DFT results

Task: estimate the HISS result for the (100) surface of K3H2F (Immm) (9.7 Å film).
Answer: electron affinity χ 0.60 eV

Q: What does r2SCAN give for a tungsten atom occupying a tantalum lattice site in TaCo2 (Fd-3m) (1/8 substitution)?
A: The density of electronic states g(E) within roughly 0.4 eV on either side of the Fermi level is 0.984 states/eV per atom, the spin polarization ratio near the Fermi energy is -2.52 % and the maximum spin magnetic moment on a single atom is 1.564 μ_B.

Task: estimate the HSE12 result for GaTaO4 (Pna2_1).
Answer: calculated bandgap energy 5.31 eV
As measured, GaTaO4 (P2/c) has a band gap of 4.61 eV (powder, diffuse reflectance).

Q: What does PBEsol give for a (111) film of CeO2 (about 9 Å thick, with S for the outermost O)?
A: The E_vac − E_VBM is 7.52 eV.